DFT results

* Rh2O3(II)-type iron(III) oxide, +1% strain applied along the [100] axis: HSE06 largest atomic spin magnetic moment 4.258 Bohr magnetons [expt.: unstrained Fe2O3 (α, corundum, R-3c): ordered moment = 5 μB (for Fe)]
* TaW4Ru4 in I4/mmm: HSE06 calculated VBM–CBM gap 0.0 eV
* Ag2HfSSe2 in C2/m: r2SCAN atomic volume 23 A^3/atom
* manganese aluminum boride MAB phase in Cmmm, +1% strain applied along the [001] axis: PBEsol cell parameter a 2.865 angstrom, lattice parameter b 10.98 angstrom, length of lattice vector c 2.826 angstrom, mass density 5.921 g/cm^3, mean nearest-neighbour distance 1.991 angstrom, shortest Mn–X distance (X in the first shell) 2.117 angstrom [expt.: Mn2AlB2 (orthorhombic Fe2AlB2-type MAB phase, Cmmm): a = 2.918, b = 11.038, c = 2.893 Å (single crystal, on the paper's own axes)]
* YNiAg in Pmma: TM formation enthalpy -0.2 eV per atom
* molybdenum diselenide in C2/m: rVV10 formation enthalpy -0.5 eV per atom [expt.: MoSe2 (P63/mmc): formation enthalpy = -234.4 kJ/mol (298 K, fluorine combustion calorimetry)]
* RbICl6 in R-3m: r2SCAN (remark: doubtful: two programs disagree under PBEsol) cell parameter a 9.967 angstrom
* SrPb2Te2Se in Immm: r2SCAN atomic volume 34 A^3/atom
* beta-Li3PO4 in Pmn21, -2% uniaxial strain along [100]: PBEsol atomic volume 10 A^3/atom [expt.: unstrained Li3PO4 (Pmn21): volume = 9.72 Å³/atom (diffraction)]
* MoPt4 in R-3m: r2SCAN DOS near EF (about ±0.2 eV) 0.965 states/eV per atom, Hill shear modulus 72.94 GPa, Hill-averaged Young's modulus 200.8 GPa, elastic stiffness coefficient c11 396.3 GPa, elastic stiffness coefficient c12 253.9 GPa, elastic stiffness coefficient c13 176.2 GPa
* K2AlGaS4 in C2: LDA atomic volume 28 A^3/atom
* Pb4SO3 in P-43m: MACE-MPA-0 (machine-learned potential) softest optical mode frequency at q = 0 (negative if unstable) -116.9 cm^-1
* Mo4IrPt2Ni in Amm2: MACE-MPA-0 (machine-learned potential) Hill shear modulus 96.66 GPa, Hill-averaged Young's modulus 258.1 GPa, Poisson's ratio (Voigt–Reuss–Hill average) 0.335, longitudinal wave velocity of the polycrystalline aggregate 5.186 km s⁻¹, S-wave velocity of the polycrystalline material 2.583 km s⁻¹, Debye temperature from elastic constants 352.4 K
* Pb4SnSTe4 in I4/mmm: rSCAN (remark: doubtful: it includes the strain energy of another functional's geometry) formation enthalpy -0.4 eV per atom
* Sc2S in P63mc, at 1 GPa: PBEsol DOS near EF (about ±0.2 eV) 0.861 states/eV per atom
* Ta2Nb5 in C2/m: SevenNet-0 (machine-learned potential) softest optical mode frequency at q = 0 (negative if unstable) 75.63 cm^-1
* Y2CoIr2Rh in C2/m: OFR2 DOS near EF (about ±0.2 eV) 0.848 states/eV per atom
* LaF3 in P63/mmc, +2% uniaxial strain along [0001]: PBEsol median optical excitation energy 11.22 eV, elastic strain energy 3.160 meV per atom, uniaxial stress (tension positive) 4.141 GPa
* Mo2RhCo5 in Amm2: PBEsol DOS near EF (about ±0.2 eV) 0.787 states/eV per atom, DOS spin polarization near EF -0.41 %, largest atomic spin magnetic moment 0.483 Bohr magnetons
* Mg2Ta2O7 in C2/m: SOGGA median optical excitation energy 8.389 eV
* ScS2 in C2/m: MACE-MPA-0 (machine-learned potential) Hill shear modulus 28.62 GPa, Hill-averaged Young's modulus 75.86 GPa, Poisson's ratio (Voigt–Reuss–Hill average) 0.325, longitudinal wave velocity of the polycrystalline aggregate 6.046 km s⁻¹, S-wave velocity of the polycrystalline material 3.076 km s⁻¹, Debye temperature from elastic constants 378.3 K
* C10H5ClSe3 in P-1: rVV10 atomic volume 14 A^3/atom
* C14H10N2 in P21/c, at 2 GPa: HSE06+D3(BJ) (remark: without LO-TO splitting) highest Γ-point phonon frequency 3612 cm^-1
* CoNi4Cu3 in P2/m, +2% biaxial strain in the (001) plane, other dimensions held: r2SCAN DOS near EF (about ±0.2 eV) 0.880 states/eV per atom, DOS spin polarization near EF -60.83 %, largest atomic spin magnetic moment 2.035 Bohr magnetons